{"formula": "PdNi2", "sg": "P63/mmc", "xc": "WC", "net spin moment [μB per atom]": 0.50}
{"formula": "Fe3PtNi3", "sg": "R3m", "case": "under biaxial strain of +2.4% in the (0001) plane", "xc": "LDA", "net spin moment [μB per atom]": 1.49}
{"formula": "Co6Pd", "sg": "P-3m1", "case": "under biaxial strain of -1.5% in the (0001) plane", "xc": "PBEsol", "remark": "doubtful", "net spin moment [μB per atom]": 1.41}
{"formula": "Co5N8", "sg": "F-43m", "xc": "optB88-vdW", "net spin moment [μB per atom]": 0.08}
{"formula": "Mn6SnBi", "sg": "P-6m2", "case": "under biaxial strain of -1% in the (11-20) plane", "xc": "PBE", "net spin moment [μB per atom]": 1.27}
{"formula": "SrCoAsO2", "sg": "P4/mmm", "xc": "PBEsol", "remark": "doubtful", "net spin moment [μB per atom]": 0.40}
{"formula": "CoCu", "sg": "P-6m2", "case": "under biaxial strain of +1.5% in the (10-10) plane", "xc": "PBE", "net spin moment [μB per atom]": 0.82}
{"formula": "CoAu2Cu", "sg": "C2/m", "case": "+2% biaxial strain parallel to (100), zero out-of-plane strain", "xc": "PBEsol", "net spin moment [μB per atom]": 0.43}
{"formula": "Y3MnNi5", "sg": "R-3", "xc": "PBE", "net spin moment [μB per atom]": 0.00}
{"formula": "Mn2Al2PbSi", "sg": "P4mm", "case": "spins ferromagnetic", "xc": "PBEsol", "net spin moment [μB per atom]": 0.51}
{"formula": "rutile VO2", "case": "magnetic ordering: ferromagnetic", "xc": "PBEsol", "net spin moment [μB per atom]": 0.33}
{"formula": "RuFe2Ni", "sg": "P4/mmm", "case": "at 10 GPa", "xc": "PBE", "net spin moment [μB per atom]": 1.30}
{"formula": "MnFeNi6", "sg": "P4/mmm", "case": "under biaxial strain of +1.2% in the (110) plane", "xc": "PBEsol", "net spin moment [μB per atom]": 1.20}
{"formula": "L12 TiCo3", "sg": "Pm-3m", "xc": "LDA", "net spin moment [μB per atom]": 0.00}
{"formula": "MgCo2", "sg": "P63/mmc", "case": "magnetic ordering: ferromagnetic", "xc": "rSCAN", "net spin moment [μB per atom]": 1.03}
{"formula": "Mn3Ni2VO8", "sg": "C2/m", "xc": "r2SCAN", "net spin moment [μB per atom]": 0.00}
{"formula": "Rb6MnO4", "sg": "P63mc", "xc": "PBEsol", "remark": "not the ground state", "net spin moment [μB per atom]": 0.45}
{"formula": "La7Fe4Ni12", "sg": "I-42m", "xc": "PBE", "net spin moment [μB per atom]": 0.40}
{"formula": "MnFeNi2", "sg": "P4/mmm", "case": "under biaxial strain of -2% in the (001) plane", "xc": "PBEsol", "net spin moment [μB per atom]": 0.00}
{"formula": "MnNi2Si", "sg": "Fm-3m", "xc": "r2SCAN", "net spin moment [μB per atom]": 1.07}
{"formula": "VPt2S6", "case": "2D slab", "xc": "PBE", "net spin moment [μB per atom]": 0.11}
{"formula": "BiVSi2S2", "sg": "P4mm", "xc": "PBEsol", "net spin moment [μB per atom]": 0.13}
{"formula": "CoNiGe", "sg": "P3m1", "xc": "r2SCAN", "net spin moment [μB per atom]": 0.39}
{"formula": "Cr5Mn5Ni2O16", "sg": "Cm", "xc": "PBE+U", "net spin moment [μB per atom]": 1.46}
{"formula": "chromite (FeCr2O4)", "xc": "r2SCAN", "net spin moment [μB per atom]": 0.29, "experiment": "saturation moment per atom = 0.11 μB (spinel)"}
{"formula": "PrAu2Cd", "sg": "Fm-3m", "case": "+2.25% biaxial strain parallel to (001), zero out-of-plane strain", "xc": "r2SCAN", "remark": "not the ground state; doubtful: the cells may be in different spin or electronic states, so their differences needn't come from the stated change", "net spin moment [μB per atom]": 0.62}
{"formula": "FeNiB2", "sg": "I-4m2", "xc": "SCAN", "net spin moment [μB per atom]": 0.38}
{"formula": "BaNbMnAs2", "sg": "I-4m2", "xc": "PBEsol", "net spin moment [μB per atom]": 0.39}
{"formula": "Cs2NaMnF6", "sg": "C2/m", "xc": "PBE+U", "net spin moment [μB per atom]": 0.40}
{"formula": "stannite Cu2MnSnS4", "xc": "PBE", "net spin moment [μB per atom]": 0.61, "experiment": "saturation moment per atom = 0.5875 μB (in a saturating field, 1.4 K, vibrating-sample magnetometry)"}
{"formula": "Fe", "sg": "I4/mmm", "case": "under biaxial strain of -2.4% in the (110) plane", "xc": "PBE", "net spin moment [μB per atom]": 0.00, "experiment": "Fe (bct, I4/mmm): saturation moment per atom = 2.2 μB (40 K, 0.8 nm film on MgO(001), Au capped, polarised neutron reflection)"}
{"formula": "Fe2CoPd", "sg": "R3m", "xc": "PBE", "net spin moment [μB per atom]": 1.88}